compound	symmetry	system	experiment	functional	remark	mean atomic volume [Å³ per atom]
TaGe2	I4/mmm	-	TaGe2 (P6222): volume 15.79 Å³/atom (diffraction)	r2SCAN+rVV10	-	15.9
CdGe2Br6	C2/m	-	-	LDA	-	27.2
hafnium vanadium nitride (HfV2N)	Cmmm	-	-	mBEEF	-	12.9
ordered Ga0.25Al0.75N	Imm2	-	-	r2SCAN	-	10.1
Au5In intermetallic	P4/mmm	-	-	HSE06	-	18.6
HfPdMn	I4mm	-	-	HISS	-	17.7
Gd4BiSbO4	P4/mmm	-	-	MACE-MPA-0 (machine-learned potential)	-	20.8
Mn14CrCo	P4/mmm	-	-	PBEsol	-	10.4
tantalum nickel telluride (TaNiTe5)	Cmcm	-	-	LDA	-	25.1
NbV5C3	P31m	-	-	PET-OMAD-S (machine-learned potential)	-	11.1
titanium tin oxide (TiSnO4)	I-4m2	-	-	AM05	-	12.7
calcium metagermanate wollastonite	-	-	volume 14.31 Å³/atom (diffraction)	PBEsol	-	14.4
manganese rhodium telluride (MnRhTe)	F-43m	-	-	WC	-	18.7
IrNi4 intermetallic	I4/mmm	-	-	r2SCAN+rVV10	doubtful	11.4
ordered Cd0.6Zn0.4Te0.8Se0.2	Cm	-	-	Stillinger-Weber (force field)	-	30.3
CoCu intermetallic	P3m1	pressurized to 2 GPa	-	MACE-MPA-0 (machine-learned potential)	-	11.3
HfRu2Cu intermetallic	P4/mmm	-	-	r2SCAN	-	14.6
IrAg2Cu2Al5	Cm	-	-	PBEsol	-	15.3
zinc iridium germanide (ZnIr2Ge)	Fm-3m	-	-	PET-OMat-S (machine-learned potential)	-	14.2
Sb2Se2Te	R-3m	pressurized to 2 GPa	Sb2Se2Te (R3m) at ambient pressure: volume 28.79 Å³/atom (diffraction)	HSE06+D3	-	27.1
Na2AgBiS4	P-42c	P-4 order with 67% unlike pairs	-	PET-OMAD-S (machine-learned potential)	-	27.3
C6F8O4	P-1	-	-	r2SCAN+D3(BJ)	-	11.9
Ba5Ga5Sn	P-6m2	+1.2% biaxial strain in the (0001) plane	-	r2SCAN	-	31.6
LaPt5	P6/mmm	-	volume 18.42 Å³/atom (diffraction)	r2SCAN	-	18.7
Y2AsSb	P3m1	at 6 GPa	-	SOGGA	-	24.5
Zr7Rh6 intermetallic	R-3m	-	-	MACE-MPA-0 (machine-learned potential)	-	18.5
ordered In0.625Ga0.375Te0.5Se0.5	P3m1	pressurized to 4 GPa	-	rev-vdW-DF2	-	27.7
half-Heusler titanium nickel tin	F-43m	-	volume 17.44 Å³/atom (diffraction)	SevenNet-0 (machine-learned potential)	-	17.5
Ti5Pb	Cmmm	-0.5% biaxial strain in the (001) plane	-	r2SCAN	-	18.2
CeY3Rh4P4	C2	+2% biaxial strain in the (001) plane	-	PBEsol	-	18.5
iron nickel aluminum carbide (Fe2NiAlC)	P4/mmm	-	-	PET-OMat-S (machine-learned potential)	-	10.6
Sn3Ni2	P-3m1	-	-	PET-OMat-S (machine-learned potential)	-	19.5